Simulation summary

Task: estimate the rMS-RPBEl result for Ba4Mg3Cd (P4/mmm).
Answer: heat of formation -0.11 eV per atom

Task: estimate the EAM (force field) result for TiAl3-type Pd3Ta ((110) plane strained biaxially by +1%).
Answer: strain energy per atom 3.191 meV per atom and avg. in-plane stress (+ = tension) 3.197 GPa

Q: What does PBEsol give for monoclinic Nb2ZrHfO8 (Cm)?
A: The density of states within about 0.4 eV of the Fermi energy is 0.141 states/eV per atom.

Task: estimate the r2SCAN result for tetragonal Al5Mn2Mo (I4/mmm) (-4.5% [100] uniaxial strain).
Answer: cell length c 15.59 Å, crystal density 5.046 g/cm3, mean NN distance 2.600 Å, shortest Al–neighbor distance in the first coordination shell 2.567 Å, longest center-to-vertex distance in the Al coordination polyhedron 2.874 Å and mean transverse normal strain 1.881 %

Q: What does PBEsol give for orthorhombic MgLi2I4 (Cmmm)?
A: The arithmetic mean of the Voigt and Reuss shear moduli is 12.12 GPa, the Hill-averaged Young's modulus is 29.82 GPa, the Voigt-Reuss-Hill Poisson ratio ν_VRH is 0.230, the polycrystalline longitudinal sound velocity is 2.809 km/s and the shear sound speed (polycrystalline) is 1.663 km/s.

Task: estimate the r²SCAN-L result for orthorhombic Zn2Sn5Se3Te4 (Imm2) (remark: doubtful: it includes the strain energy of another functional's geometry).
Answer: heat of formation -0.27 eV per atom

Q: What does PBEsol give for orthorhombic TiZr2HfO8 (C222) ((010) plane strained biaxially by +3%)?
A: The longest center-to-vertex distance in the O coordination polyhedron is 2.133 Å and the out-of-plane strain ε⊥ for the (010) orientation is -3.618 %.

Task: estimate the r2SCAN result for cubic AcKCl4 (Fd-3m).
Answer: electron effective mass 1.11 mₑ

Task: estimate the HSE06+BSE result for monoclinic BaTeP2O8 (C2/m).
Answer: Eb^exc of the direct-exciton ground state 0.834 eV, optical gap (lowest bright exciton) 3.554 eV and index of refraction n at a wavelength of 589 nm accounting for electron-hole attraction 1.932

Task: estimate the PBEsol result for Sc3RhCo2 (I4/mmm) (at 4.5 GPa).
Answer: atomic volume 14.7 Å³/atom

Q: What does PBEsol give for tetragonal ordered HgSe0.2Te0.8 (I-4m2) (strained +5.4% in shear between [001] and [110])?
A: The strain energy per atom is 5.995 meV per atom and the shearing stress (τ) is 1.068 GPa.

Task: estimate the MACE-MPA-0 (machine-learned potential) result for tetragonal Cu4Ni3Rh (I4/mmm).
Answer: minimum optical phonon frequency ω_min at the Γ point (imaginary modes negative) 116.7 cm-1

Task: estimate the HSEsol result for triclinic PdSe2Br6 (P-1).
Answer: electron effective mass 1.26 mₑ

Task: estimate the r2SCAN result for tetragonal calcium orthostannate (I4/mmm).
Answer: theoretical minimum direct band gap 4.101 eV
In experiments on Ca2SnO4 (Pbam), the band gap is 5.05 eV.

Q: What does PET-OMat-S (machine-learned potential) give for tetragonal AgPt6Zr (P4/mmm)?
A: The minimum optical phonon frequency ω_min at the Γ point (imaginary modes negative) is 77.91 cm-1.

Task: estimate the r2SCAN result for orthorhombic Al8Ni2PtIrRu4 (Fmm2).
Answer: density of states within about 0.4 eV of the Fermi energy 0.254 states/eV per atom

Q: What does GLLB-SC give for defect chalcopyrite cadmium aluminum selenide (I-4)?
A: The electron effective mass is 0.22 mₑ.

Q: What does MACE-MPA-0 (machine-learned potential) give for orthorhombic Co4Fe3Si (Cmmm)?
A: The atomic volume is 11.3 Å³/atom.

Task: estimate the PBEsol result for monoclinic Al5InSb6 (Pm) ((001) plane strained biaxially by +1%).
Answer: theoretical band-gap energy 0.85 eV

Task: estimate the rSCAN result for tetragonal PbPd7P2 (I4/mmm) ((001) plane strained biaxially by +1.2%) (remark: doubtful).
Answer: density of states within about 0.2 eV of the Fermi energy 0.432 states/eV per atom

Task: estimate the PET-MAD-S 1.6+D3(BJ) (machine-learned potential) result for monoclinic BiAl2Rb2AsH2 (Pm) (-2.4% [010] uniaxial strain).
Answer: atomic volume 25.1 Å³/atom

Task: estimate the vdW-DF2 result for L10 FeNi (+2.25% [110] uniaxial strain).
Answer: atomic volume 12.3 Å³/atom
Measurements on unstrained FeNi (P4/mmm) find a volume of 11.49 Å³/atom (diffraction).

Q: What does MS-B86bl give for CaFe2BiO6 (R3) (spins alternating (0001) planes) (remark: doubtful: it includes the strain energy of another functional's geometry)?
A: The ΔE relative to the FM-initialized calculation is 210.5 meV per Fe atom.

Task: estimate the PET-MAD-S 1.6+D3(BJ) (machine-learned potential) result for tetragonal GaInLi2S4 (I-42m).
Answer: arithmetic mean of the Voigt and Reuss shear moduli 22.10 GPa, Hill-averaged Young's modulus 57.53 GPa, c11 69.82 GPa, c12 49.76 GPa, c13 34.79 GPa and c33 61.96 GPa